monoclinic SnMo₂Se₄Te₂ in Cm, No. 8 was studied in r2SCAN+rVV10, where its average of the 6 shortest interatomic distances from the Sn site equals 2.870 angstrom.
Within DFT (r2SCAN), trigonal ordered LiTaSe₀.₅Te₁.₅ in P3m1, No. 156 (at 4 GPa) is found to have an elastic modulus C33 of 114.0 GPa, an elastic modulus C44 of 48.26 GPa, a Poisson's ratio (Hill) of 0.241, an isotropic aggregate VP of 4.086 km s⁻¹, a polycrystalline shear wave velocity of 2.386 km s⁻¹ and a Debye temperature derived from elastic moduli of 288.6 K.
Within DFT (PBEsol), tetragonal calcium chromium cobalt carbide (CaCrCoC₂) in I4̄m2, No. 119 is found to have a min. optical phonon freq. at Γ (imag. as negative) of 124.3 cm-1.
tetragonal silver calcium aluminum telluride (AgCa₂AlTe₄) in I4̄2m, No. 121 was studied in DFT (PBEsol) (remark: without LO-TO splitting), where its highest phonon wavenumber at q = 0 (without LO–TO splitting) equals 292 cm-1.
C6H6In2Br2Se4 in P-1 (at 1 GPa) was studied in r2SCAN+D4 (remark: doubtful), where its directionally averaged hole effective mass (harmonic mean) equals 2.809 mₑ.
Within CHGNet 0.3.0 (machine-learned potential), rhombohedral Pb₄SnSe₂Te₃ in R3̄m, No. 166 (+2.25% biaxial strain in the (0001) plane, other dimensions held) is found to have a ΔE vs. the undeformed cell of 7.174 meV/atom and an average in-plane normal stress (+ tensile, − compressive) of 1.607 GPa.
Within hybrid DFT (HSE06), Pt3FePdNi3 in P4mm (remark: doubtful: it includes the strain energy of another functional's geometry) is found to have a formation energy from the elements of -0.3 eV per atom.
Within SevenNet-0 (machine-learned potential), tetragonal cesium cobalt hydride (Cs₂CoH₄) in I4/mmm, No. 139 is found to have an average volume per atom of 21 Å³/atom.
Within BEEF-vdW, tetragonal Y-Hf-Al compound YHf₂Al₄ in I4/mmm, No. 139 (+1.6% biaxial strain in the (001) plane) is found to have an average volume per atom of 21 Å³/atom.
trigonal zirconium platinum nickel germanide (Zr₃Pt₂NiGe₃) in P3m1, No. 156 (-0.5% biaxial strain in the (11-20) plane) was studied in r2SCAN-L, where its calculated min. direct gap equals 1.389 eV.
Within DFT-LDA, orthorhombic CN in Pnnm, No. 58 is found to have a calculated band gap of 3.8 eV.
tetragonal lanthanum nickel indium silicide (La₂Ni₄InSi₃) in P4̄m2, No. 115 was studied in DFT (PBEsol), where its average DOS within approximately ±0.2 eV of the Fermi level equals 0.705 states/eV per atom.
monoclinic Mo₃S₄Se₂ in Cm, No. 8 (-1.5% biaxial strain in the (001) plane) was studied in rev-vdW-DF2 (remark: doubtful), where its average electron effective mass equals 0.61 mₑ.
monoclinic Mn-Ni compound MnNi₂ in C2/m, No. 12 was studied in PET-OMat-S (machine-learned potential), where its K0 equals 314 GPa.
Within r2SCAN+D4, rhombohedral calcium gold phosphide (Ca₂AuP) in R3m, No. 160 is found to have a directionally averaged hole effective mass (harmonic mean) of 1.140 mₑ.
rhombohedral Ta-Ti-Co-Cu compound TaTiCo₃Cu in R3m, No. 160 (+2.4% uniaxial strain along [0001]) was studied in hybrid DFT (HSE06), where its average DOS within approximately ±0.2 eV of the Fermi level equals 0.611 states/eV per atom, its ΔE vs. the undeformed cell equals 6.785 meV/atom and its uniaxial tensile stress (negative in compression) equals 6.748 GPa.
rhombohedral PbCdSSe in R3̄m, No. 166 was studied in PET-MAD-S 1.6 (machine-learned potential), where its min. optical phonon freq. at Γ (imag. as negative) equals 40.57 cm-1.
rhombohedral lutetium carbide (Lu₂C) in R3̄m, No. 166 (on the lattice of Y2C) was studied in DFT (PBEsol), where its K0 equals 45 GPa.
monoclinic Hg₃SeTe₂ in Cm, No. 8 (Cm order) was studied in Stillinger-Weber (force field), where its ΔE relative to the Cc configuration equals 3.316 meV/atom.
Within DFT (PBEsol), AlB2-type CrB₂ is found to have an element-resolved orbital moment for the most magnetic element of -0.015 Bohr magnetons.
Within PBEsol+DMFT, tetragonal LaVGeN in P4/nmm, No. 129 (on the lattice of LaNiGeN) is found to have a calculated band gap of 0.0 eV.
Within DFT (PBEsol), TaTiCo6 in Pmm2 (+2% biaxial strain in the (001) plane, other dimensions held) is found to have a mean nearest-neighbour distance of 2.472 angstrom, a min. Ti–1NN distance of 2.524 angstrom and a longest Ti–neighbour distance in the first coordination sphere of 2.639 angstrom.
Within PBEsol+DMFT, tetragonal Mo-Fe-Pt compound MoFe₂Pt₃ in P4/mmm, No. 123 (-2.4% biaxial strain in the (001) plane, other dimensions held) is found to have a largest lasting magnetic moment of any d shell in the paramagnetic regime of 2.344 Bohr magnetons and a highest instantaneous on-site magnetic moment of the d electrons of 2.658 Bohr magnetons.
monoclinic SnCdSSe in P2/m, No. 10 was studied in DFT (PBEsol), where its formation energy from the elements equals -0.5 eV per atom.
Within DFT (PBEsol), tetragonal ordered PbSnS₀.₅Te₁.₅ in P4mm, No. 99 is found to have a reflectivity R(λ = 589 nm) of 67.31 %, a n(589 nm) of 4.726, a n(193 nm) of 1.192 and a 193 nm extinction coefficient of 1.833.
Within DFT (r2SCAN), hexagonal rubidium scandium sulfide (RbScS₂) in P6₃/mmc, No. 194 is found to have an average volume per atom of 24 Å³/atom. Experiment gives RbScS2 (R-3m) a volume of 23.98 Å³/atom (293 K, diffraction).
Within DFT (r2SCAN), hexagonal U-Hg compound UHg₂ in P6/mmm, No. 191 (+3.6% biaxial strain in the (0001) plane) is found to have an average volume per atom of 24 Å³/atom. In experiments on unstrained UHg2 (P6/mmm), the volume is 23.00 Å³/atom (diffraction).
monoclinic HfS₂Br₂ in C2/m, No. 12 (+4.5% biaxial strain in the (001) plane) was studied in MGGAC, where its calculated min. direct gap equals 2.090 eV.
Within hybrid DFT (HSE06), hexagonal ordered Mo₀.₅W₀.₅S₂ in P6̄m2, No. 187 is found to have a calculated band gap of 1.5 eV. As measured, Mo0.5W0.5S2 (alloy, P63/mmc) has a band gap of 1.4 eV (photoluminescence at ambient conditions).
Within HSE06+D3(BJ), monoclinic CH₃Br in P2₁/c, No. 14 (on the lattice of CH3Cl) is found to have an average electron effective mass of 2.16 mₑ.
Within MACE-MPA-0 (machine-learned potential), hexagonal SiN₂O₇ in P6₃/m, No. 176 is found to have a min. optical phonon freq. at Γ (imag. as negative) of -933.5 cm-1.
monoclinic GeH₄ in C2/c, No. 15 (at 2 GPa) was studied in PBE0, where its calculated band gap equals 6.8 eV.